Simulation summary

alpha-Ga2O3 [R-3c] | r²SCAN+U | density 6.46 g/cm³; vs experiment: density = 6.44 g/cm³ (alpha)
monoclinic titanium nitride Ti<sub>8</sub>N<sub>5</sub> [C2/m] | r2SCAN | formation energy -1.6 eV per atom
hexagonal scandium nickel phosphide Sc<sub>2</sub>Ni<sub>12</sub>P<sub>7</sub> [P-6] | r2SCAN | volume 12 Å³ per atom; vs experiment: volume = 12.03 Å³/atom (diffraction)
CaZnGe [P63/mmc], (10-14) surface | r2SCAN | surface energy 1.0 J/m²